Calculated properties

According to PBEsol, Co3PdTe8 (C2/m) has a cell volume per atom of 22.2 Å³/atom.
According to r2SCAN, Hg5Se3Te2 (Imm2) has a formation enthalpy of -0.21 eV per atom.
At the v2-sregTM level, monoclinic Ca2Pd2Sn3Pb (Cm, monoclinic) shows an electronic density of states near the Fermi level (within about 0.2 eV) of 0.374 states/eV per atom.
At the OFR2 level, Ca2CuRh3 (R-3m) shows an electronic density of states near the Fermi level (within about 0.2 eV) of 0.975 states/eV per atom.
At the MS2 level, LaPtAlO6 (P312) shows an electronic density of states near the Fermi level (within about 0.2 eV) of 0.901 states/eV per atom.
According to r2SCAN, cubic Cs2WBr6 (Fm-3m, cubic) has a cell volume per atom of 34.7 Å³/atom. When it is measured, the volume is 34.34 Å³/atom (diffraction).
At the PET-MAD-S 1.6+D3(BJ) (machine-learned potential) level, sanmartinite (ZnWO4) shows a cell volume per atom of 10.8 Å³/atom. In the lab, it shows a volume of 11.07 Å³/atom (293 K, diffraction).
According to HISS, orthorhombic CaYCu2Ga (Imm2, orthorhombic) has an electronic density of states near the Fermi level (within about 0.2 eV) of 0.279 states/eV per atom.